Task: estimate the AM05 result for Ta3In2S6 (R32, #155).
Answer: calculated energy band gap 0.0 eV

Q: What does PET-OMat-S (machine-learned potential) give for Ir4Ru5 (I4/mmm, #139)?
A: The Voigt–Reuss–Hill shear modulus is 196.1 GPa, the Hill Young's modulus EH is 486.4 GPa, the elastic constant C11 is 613.2 GPa, the elastic constant C12 is 107.3 GPa, the elastic constant C13 is 218.5 GPa and the elastic constant C33 is 492.6 GPa.

Q: What does r2SCAN give for CrPdP (P-62m) (spins 120° order)?
A: The electronic density of states near the Fermi level (within about 0.2 eV) is 0.620 states/eV per atom and the largest local magnetic moment (spin contribution) is 3.191 μ_B.

Task: estimate the PBEsol result for MnFe5Pt2 (I4/mmm, #139).
Answer: magnetization M 2.1 μ_B/atom

Task: estimate the r²SCAN-L result for D019 Ti3In (P63/mmc, #194) ([1-100] axis strained by +1%, remaining dimensions unchanged).
Answer: electronic density of states near the Fermi level (within about 0.2 eV) 0.948 states/eV per atom

Task: estimate the LDA result for CuCNO (P63mc, #186) (remark: doubtful).
Answer: hole eff. mass (directional harmonic avg.) 1.874 m_e

Q: What does r2SCAN give for Pd5Ni4 (Immm, #71) (uniaxially strained by -1% along [100])?
A: The longest Pd bond length in the first coordination shell is 2.778 angstrom and the average lateral strain is 0.350 %.

Task: estimate the r2SCAN result for ordered Cd0.6Hg0.4S0.2Se0.8 (R3m, #160) (uniaxially strained by -1% along [0001]).
Answer: a 4.334 angstrom, cell parameter along the c axis 52.35 angstrom, mass density 6.354 g/cm^3, mean nearest-neighbour distance 2.628 angstrom, minimum first-shell coordination distance d_min of Se 2.647 angstrom and longest Se bond length in the first coordination shell 2.673 angstrom

Q: What does r2SCAN give for LaFe2Zn2C (P4/mmm, #123)?
A: The average volume per atom is 15 Å^3/atom.

Task: estimate the MACE-MPA-0 (machine-learned potential) result for Mo3Co3Al2 (R32, #155).
Answer: Voigt–Reuss–Hill shear modulus 53.01 GPa, Hill Young's modulus EH 146.7 GPa, elastic constant C11 289.2 GPa, elastic constant C12 195.9 GPa, elastic constant C13 161.8 GPa and elastic constant C33 278.9 GPa

Task: estimate the r²SCAN+rVV10 result for FePb2C6N6 (P-3, #147).
Answer: electron effective mass 1.47 m_e

Q: What does PBEsol+DMFT give for Fe5Ga2Si (I4/mmm)?
A: The maximum long-time d-shell magnetic moment in the paramagnetic phase is 2.119 μ_B, the largest unscreened (instantaneous) d-shell local moment is 2.462 μ_B and the quasiparticle mass enhancement factor m*/mb is 1.776.

Q: What does evGW0@r²SCAN give for C8H26Al2N4 (P-1) (at 1.5 GPa)?
A: The calculated minimum vertical band gap is 6.622 eV.

Task: estimate the r2SCAN result for AlNi (C2/m, #12).
Answer: electronic density of states near the Fermi level (within about 0.2 eV) 0.375 states/eV per atom

As measured, C36H30N4 (P-1) has a volume of 10.29 Å³/atom (296 K, diffraction).
Q: What does PET-MAD-S 1.6+D3(BJ) (machine-learned potential) give for C36H30N4 (P-1, #2) (remark: doubtful: the cell isn't fully relaxed)?
A: The average volume per atom is 10 Å^3/atom.

Measurements on MgB2 (P6/mmm) find a formation enthalpy of -55.66 kJ/mol (calorimetry).
Task: estimate the RPA@r²SCAN result for AlB2-type MgB2 (P6/mmm, #191).
Answer: E_form -0.2 eV per atom

Task: estimate the PBEsol result for Sc3Pd4Zn2 (C2/m, #12) (remark: without LO-TO splitting).
Answer: top zone-centre optical mode 249 cm^-1

Q: What does DD-RSH-CAM give for KYIn2Cl6 (R3, #146)?
A: The calculated minimum vertical band gap is 5.952 eV.

As measured, KTaO3 (perovskite, Pm-3m) has an electron mass of 0.69 m_e.
Q: What does EV93 give for KTaO3 (Cmmm)?
A: The electron effective mass is 0.51 m_e.

Task: estimate the PBEsol result for Hf2Cu2GeSiSb2 (P-4m2).
Answer: E_form -0.4 eV per atom

Task: estimate the PBEsol result for SrAuGa (Pnma, #62).
Answer: electronic density of states near the Fermi level (within about 0.4 eV) 0.533 states/eV per atom

Task: estimate the SevenNet-0+D3(BJ) (machine-learned potential) result for C10H8ClNO2S (P-1).
Answer: average volume per atom 11 Å^3/atom

Task: estimate the HSE06 result for K2CuAuC4 (P4/mmm, #123).
Answer: calculated energy band gap 2.8 eV

Q: What does mBEEF give for Ca4Sn3O10 (I4/mmm)?
A: The average volume per atom is 13 Å^3/atom.

Q: What does HSE06 give for TiMoCo4Ag2 (P-4m2)?
A: The electronic density of states near the Fermi level (within about 0.2 eV) is 0.323 states/eV per atom.

Q: What does PBEsol give for EuAu (Cmcm)?
A: The a is 4.020 angstrom, the cell length b is 11.10 angstrom, the cell parameter along the c axis is 4.597 angstrom, the mass density is 11.30 g/cm^3, the mean nearest-neighbour distance is 3.012 angstrom and the minimum first-shell coordination distance d_min of Au is 2.922 angstrom.

Q: What does r²SCAN+D3(BJ) give for C12H8AgN5O3 (C2) (at 3 GPa)?
A: The calculated minimum vertical band gap is 1.684 eV.

Q: What does r2SCAN give for NiCoSn4 (I422, #97)?
A: The E_form is 0.0 eV per atom.

Q: What does HSE12s give for Sc2ZrIn (P4/mmm, #123)?
A: The θD^el is 341.6 K.

Q: What does PBEsol give for ordered CsRbTe0.5Se0.5 (Aem2, #39) (remark: doubtful: it relaxed to a cell whose proportions differ from the given one's by over 8%)?
A: The average volume per atom is 49 Å^3/atom.

Task: estimate the rVV10 result for C5H5NTe3 (P-1).
Answer: average volume per atom 15 Å^3/atom

Q: What does r2SCAN give for LaZrPd6 (P4/mmm) (-0.75% uniaxial strain along [100])?
A: The average volume per atom is 17 Å^3/atom.